DFT-PBE gives IrNi2Cu (space group Pmmm) (remark: without LO-TO splitting) a highest zone-center phonon of 245 cm⁻¹.

DFT-r2SCAN gives a neutral scandium monovacancy in Co₇Sc₄Ge₆ (space group Im-3m) (34-atom supercell, elemental reference states) a formation energy of 4.23 eV.

DFT-PBEsol gives PtPd3Si2Ge2 (space group Cmc21) a density of states within about 0.4 eV of the Fermi level of 0.271 states/eV per atom and an energy of mixing from PtPd3Si4 and PtPd3Ge4 in the Cmc21 structure of 8.455 meV/atom.

DFT-HSE06 gives a neutral selenium self-interstitial in ordered MoSe₁.₅Te₀.₅ (space group Pmn2₁) (supercell of 24 atoms) (remark: doubtful: the cells may differ in a second way, such as a distortion that only some of them made, so their differences needn't come from the stated change) a calculated widest gap near the Fermi level of 0.676 eV and a calculated gap between filled and empty levels of 0.676 eV. When MoSe1.5Te0.5 (alloy, P63/mmc) is measured, the optical gap is 1.42 eV (1 layer, photoluminescence peak).

DFT-PBE gives Al₄YLa₃O₁₂ (space group Im-3m) a formation energy of -3.24 eV per atom.

DFT-PBE predicts that alpha-cadmium orthotellurate has a calculated gap between filled and empty levels of 0.648 eV.

DFT-PBE gives the (10-10) surface plane of melonite (nickel ditelluride) (film 16.6 angstroms in thickness) a surface energy of 0.43 J/m².

DFT-PBEsol predicts that oxygen on the nitrogen site in titanium nitride (TiN) (1/16 substitution) has a lattice constant a of 4.209 Å, a mean distance from the doped site to its 6 nearest neighbours of 2.200 Å and a change in volume per atom of 0.342 %.

DFT-PBEsol predicts that Ge3SnSi2N8 (space group Pm) has a volume of 12.3 Å³ per atom.

DFT-PBE gives the (010) surface of brannerite-type CdV2O6 (space group C2/m) (3.5 Å film) an ionization energy of 7.63 eV.

DFT (LDA) predicts that epsilon-Cu3Sn (space group Pmmn) (remark: doubtful: it includes the strain energy of another functional's geometry) has a formation energy of 0.03 eV per atom. As measured, Cu3Sn (Pmmn) has a formation enthalpy of -32.8 kJ/mol (orthorhombic Cu3Ti type).

DFT-PBE predicts that calcite-type iron borate has a largest spin moment on one atom of 3.885 μB. In the lab, FeBO3 (R-3c) shows an ordered moment of 4.7 μB (for Fe, 77 K).